{"compound": "Al4P3As", "space_group": "I-42m, no. 121", "system": "+0.5% biaxial strain in the (001) plane", "method": "HSE06@PBE", "computed band gap [eV]": 2.1}
{"compound": "AgAu2Sn", "space_group": "F-43m, no. 216", "method": "revPBE", "computed band gap [eV]": 0.0}
{"compound": "ZrTiSi4", "space_group": "Amm2, no. 38", "system": "+1.2% biaxial strain in the (001) plane", "method": "r2SCAN", "computed band gap [eV]": 0.0}
{"compound": "lithium niobate", "space_group": "R3c, no. 161", "experiment": "optical gap = 3.8 eV (single crystal, onset of fundamental absorption, approximate)", "method": "HSE06@PBE", "computed band gap [eV]": 5.5}
{"compound": "Au3CuSn4", "space_group": "P2/m", "system": "-1.6% biaxial strain in the (010) plane", "method": "PBE+D3", "computed band gap [eV]": 0.0}
{"compound": "SrPbZr2O6", "space_group": "Pmm2", "system": "at 2.5 GPa", "method": "SCAN", "computed band gap [eV]": 3.6}
{"compound": "Sb2SeTe2", "space_group": "R3m, no. 160", "experiment": "Sb2SeTe2 (R-3m): band gap = 0.34 eV (296 K, optical transmission)", "method": "HSE06", "computed band gap [eV]": 0.3}
{"compound": "Mg4SnSiO8", "space_group": "P3m1, no. 156", "system": "on the lattice of Mg4GeSiO8", "method": "PBEsol", "computed band gap [eV]": 3.2}
{"compound": "B4N3As", "space_group": "Pmm2", "system": "on the lattice of B4N3P", "method": "HSE06", "remark": "doubtful: the step to a band edge, which was taken from another method's bands, may not hold here", "computed band gap [eV]": 1.0}
{"compound": "Sc3CoC4", "space_group": "Immm, no. 71", "experiment": "band gap = 0 eV (a metal, no gap)", "method": "PBE", "computed band gap [eV]": 0.0}
{"compound": "Al2InN3", "space_group": "P-3m1", "method": "HSE06", "computed band gap [eV]": 3.6}
{"compound": "1T-hafnium disulfide", "space_group": "P-3m1, no. 164", "experiment": "band gap = 1.96 eV", "method": "GW (G0W0@PBE)", "computed band gap [eV]": 1.9}
{"compound": "RbLiTa2O6", "space_group": "R3, no. 146", "system": "on the lattice of KLiTa2O6", "method": "HSE06@PBE", "computed band gap [eV]": 4.6}
{"compound": "AlB3N2P2", "space_group": "P-6m2, no. 187", "method": "r2SCAN+rVV10", "computed band gap [eV]": 0.8}
{"compound": "LaLuTa2O8", "space_group": "C2, no. 5", "system": "-1% biaxial strain in the (001) plane", "method": "HSE06@PBE", "computed band gap [eV]": 5.9}
{"compound": "SnCl2", "system": "sheet, on the lattice of PbCl2", "method": "HSE06@PBE", "computed band gap [eV]": 3.2}